First-principles data

Task: estimate the PET-MAD-S 1.6 (machine-learned potential) result for Sn₈Cu₃Au₅ (P2/m).
Answer: enthalpy of formation -0.08 eV per atom

Q: What does PBEsol give for CaRb₂H₄ (I4/mmm)?
A: The hole effective mass (harmonic mean over directions) is 1.365 m_0.

Task: estimate the LDA result for GeSi₂O₆ (C222) (-1% biaxial strain in the (001) plane).
Answer: unit-cell edge length a 5.060 Å, b-axis lattice constant 8.895 Å, c 5.716 Å, density 2.902 g/cm3, average nearest-neighbor distance 1.619 Å and shortest O–neighbor distance in the first coordination shell 1.603 Å

Task: estimate the revPBE result for Ni₃CoSi₈ (Pmmm) (+2% biaxial strain in the (001) plane).
Answer: calculated bandgap energy 0.00 eV

Q: What does PBEsol give for BiInLi₂ (Fm3̄m) (at 2 GPa)?
A: The mean atomic volume is 20.2 Å3/atom.

Q: What does PET-OMat-S (machine-learned potential) give for VMoSe2Te2 (P3m1) (remark: doubtful: it includes the strain energy of another functional's geometry)?
A: The enthalpy of formation is -0.46 eV per atom.

Q: What does PBE give for GaScYN₃ (P3m1) (-2% biaxial strain in the (0001) plane)?
A: The softest optical mode frequency at q = 0 (negative if unstable) is 94.05 cm-1 and the direction-averaged optical dielectric constant is 9.729.

Task: estimate the PET-MAD-S 1.6 (machine-learned potential) result for Al₄AsSb₃ (P3m1).
Answer: bulk modulus B0 55 GPa

Task: estimate the r2SCAN result for Ag2PbGeTe4 (Ama2).
Answer: electron band mass 0.73 m_0

Task: estimate the PBE result for TaP (I4₁md) (+1.12% shear strain between [100] and [001]).
Answer: strain energy per atom 0.659 meV per atom and shear component of the stress tensor 1.196 GPa

Q: What does PBEsol give for Mo₂WCr₃N₆ (Cm) (-2% uniaxial strain along [010])?
A: The longest Mo–neighbour distance in the first coordination sphere is 2.170 Å and the average lateral strain is 0.484 %.

Q: What does PBE give for β-HGaO₂ (Pmn2₁)?
A: The enthalpy of formation is -1.53 eV per atom.
Experiment gives HGaO2 (Pnma) a formation enthalpy of -705.1 kJ/mol (powder, from solubility measurements and heat-capacity entropy).

Task: estimate the PBEsol result for an ultrathin sheet of In₂Bi₂SeTe₅.
Answer: average nearest-neighbor distance 2.924 Å, thickness t measured between outermost atomic centres 7.120 Å, unit-cell edge length a 4.195 Å, b-axis lattice constant 7.477 Å and average of the 6 shortest interatomic distances from the In site 2.993 Å

Task: estimate the LDA result for SbTaAs₂Cl₂ (P3m1).
Answer: density of electronic states g(E) within roughly 0.2 eV on either side of the Fermi level 0.778 states/eV per atom

Q: What does PBEsol give for ZrHfAl₄C₅ (R3m)?
A: The unit-cell edge length a is 3.321 Å, the c is 40.76 Å, the density is 5.602 g/cm3, the average nearest-neighbor distance is 2.080 Å, the shortest Zr–neighbor distance in the first coordination shell is 2.347 Å and the longest Zr–neighbour distance in the first coordination sphere is 2.365 Å.

Task: estimate the MACE-MPA-0 (machine-learned potential) result for NiPtFeMn (P3m1).
Answer: softest optical mode frequency at q = 0 (negative if unstable) 64.76 cm-1

Task: estimate the LDA result for HfTiV2O8 (Imm2) (+0.8% biaxial strain in the (001) plane).
Answer: net magnetization 0.17 Bohr magnetons per atom

Task: estimate the GLLB-SC result for ZrSi₂O₆ (C222) (at 3 GPa).
Answer: calculated direct band gap 9.370 eV

Q: What does PBEsol give for Al₆GaP₇ (R3m)?
A: The unit-cell edge length a is 3.866 Å, the c is 66.26 Å, the density is 2.605 g/cm3 and the average nearest-neighbor distance is 2.366 Å.

Q: What does PBEsol give for W₂Ti (Fmmm)?
A: The density is 14.66 g/cm3, the average nearest-neighbor distance is 2.713 Å, the unit-cell edge length a is 3.140 Å, the b-axis lattice constant is 4.491 Å, the c is 13.35 Å and the average of the 8 shortest interatomic distances from the Ti site is 2.737 Å.

Q: What does PBE+U give for Tl₁₅Gd₂Ge₂ (R3̄m)?
A: The mean atomic volume is 32.8 Å3/atom.

Task: estimate the PBE+D3 result for BiTlCa (F4̄3m).
Answer: enthalpy of formation -0.31 eV per atom

Task: estimate the PET-OMAD-S (machine-learned potential) result for Sc4InYN6 (Cm) (remark: without LO-TO splitting).
Answer: highest Γ-point phonon frequency 627 cm-1

Q: What does PBEsol give for CuNaSe (P4/nmm) (+1% uniaxial strain along [110])?
A: The average lateral strain is -0.330 %.

Q: What does PET-OMat-S+D3(BJ) (machine-learned potential) give for MnCs₂S₂ (Ibam) (-2% uniaxial strain along [001])?
A: The mean atomic volume is 32.0 Å3/atom.
In experiments on unstrained MnCs2S2 (Ibam), the volume is 33.54 Å³/atom (diffraction).

Task: estimate the r2SCAN+rVV10 result for MoTaS₃Se (P3m1) (remark: doubtful: it includes the strain energy of another functional's geometry).
Answer: enthalpy of formation -1.04 eV per atom

Task: estimate the PBEsol result for AcH2 (Fm-3m) (-1.5% uniaxial strain along [111]).
Answer: mean atomic volume 16.4 Å3/atom

Task: estimate the r2SCAN result for In₄SiGe₃O₁₄ (R3̄m).
Answer: electron band mass 0.22 m_0

Q: What does PET-MAD-S 1.6 (machine-learned potential) give for ReMo₃S₈ (Pmm2) (remark: doubtful: it includes the strain energy of another functional's geometry)?
A: The enthalpy of formation is -0.86 eV per atom.

Q: What does PBEsol give for InGa2Al3P6 (Cm) (+0.8% uniaxial strain along [001])?
A: The longest P–neighbour distance in the first coordination sphere is 2.532 Å and the average lateral strain is -0.264 %.

Task: estimate the SevenNet-l3i5 (machine-learned potential) result for Sb₂B₃N₅ (R3m) (-1% uniaxial strain along [0001]).
Answer: strain energy per atom 1.157 meV per atom and tension-positive uniaxial stress -3.403 GPa

Task: estimate the MACE-MPA-0 (machine-learned potential) result for GaIn₂As₂Sb (P3̄m1) (-2.4% biaxial strain in the (0001) plane).
Answer: mean atomic volume 23.2 Å3/atom